First-principles data

[PBEsol] Mn2Fe5Ga [I4/mmm]: lowest optical phonon at the zone centre (negative if imaginary) = 168.6 cm⁻¹
[MS-PBEl] FeNiSb [P-62m] (remark: not the ground state): formation energy = 0.06 eV/atom
[PBEsol] paraelectric Al2BaO4, +2.4% strain applied along the [0001] axis: mean electron effective mass = 0.43 m_e
[AM05] BaCuZn2 [Cmcm]: density of states within about 0.2 eV of the Fermi level = 0.499 states/eV per atom
[HSE06] NbPd [P4/mmm]: volume = 15.9 Å³/atom
[PBEsol] Ir3Ni [R-3m]: theoretical band gap = 0.00 eV
[HSE12] Au4NiGa [Cmmm]: theoretical band gap = 0.00 eV
[HSE06] AsAu2Cs4P [Amm2]: volume = 36.7 Å³/atom
[r²SCAN-L] pyrochlore Bi2Ir2O7, biaxial ε∥ = -1.5%, (111) plane: theoretical band gap = 0.00 eV; vs expt.: unstrained Bi2Ir2O7 (Fd-3m): band gap 0 eV (a metal, no gap)
[vdW-DF] FeSe2Tl [C2/m], -3% strain applied along the [010] axis (remark: not the ground state; doubtful): density of states within about 0.2 eV of the Fermi level = 0.729 states/eV per atom
[r2SCAN] Ir2MgSc4 [R-3m], at the lattice parameters of Sc4Ir2Zn: mean distance to the nearest neighbour = 2.722 Å, mean distance from the Mg site to its 14 nearest neighbours = 3.007 Å
[MACE-MPA-0 (machine-learned potential)] AgZn5 [Cmmm]: volume = 15.2 Å³/atom
[PBEsol] PtCu3 [P4/nmm], +1.2% biaxial strain in the (001) plane: density of states within about 0.2 eV of the Fermi level = 0.516 states/eV per atom, mean in-plane stress, positive in tension = 1.107 GPa
[LDA] RuAuCd2In2 [P4/mmm] (remark: doubtful: it includes the strain energy of another functional's geometry): formation energy = 0.13 eV/atom
[LDA] MoPt3 [Pm-3m], +1.5% biaxial strain in the (001) plane (remark: doubtful): mean Fermi velocity = 2.718 10⁵ m/s
[B3PW91] C14H8Se2 [P2_1/c], biaxial ε∥ = +1%, (100) plane: theoretical band gap = 3.60 eV